Computed values

r2SCAN+U predicts that CeMoO4Cl (P2_1/c) has a volume of 15.8 Å³/atom. Measurements on CeMoO4Cl (Pc) find a volume of 15.71 Å³/atom (297 K, diffraction).
r2SCAN+rVV10 predicts that La6PdCl11 (C2/m) has a volume of 27.8 Å³/atom.
r²SCAN predicts that ZrPd2Zn (Pmmn) has a volume of 16.1 Å³/atom.
r²SCAN predicts that Y12Ru3In2 (I4/mmm) has a volume of 27.5 Å³/atom.
r²SCAN gives YCu2In3 (P6/mmm) a volume of 20.4 Å³/atom.
r2SCAN+rVV10 predicts that Rb2Ce2HfS6 (C2/m) has a volume of 29.8 Å³/atom.
r2SCAN+rVV10 gives K2PdI2Br2 (Pmm2) a volume of 36.4 Å³/atom.
r²SCAN predicts that LaSbO2Se (Cmcm) has a volume of 18.4 Å³/atom.
r2SCAN+rVV10 predicts that Na2Sc2UTe6 (C2/m) has a volume of 31.6 Å³/atom.
r2SCAN+rVV10 predicts that Ba2SbO2SI (P2_1/m) has a volume of 26.8 Å³/atom.
r²SCAN gives NaCaCuF6 (P-31c) a volume of 13.4 Å³/atom.
r2SCAN+rVV10 gives Rb2Rh2USe6 (C2/m) a volume of 27.0 Å³/atom.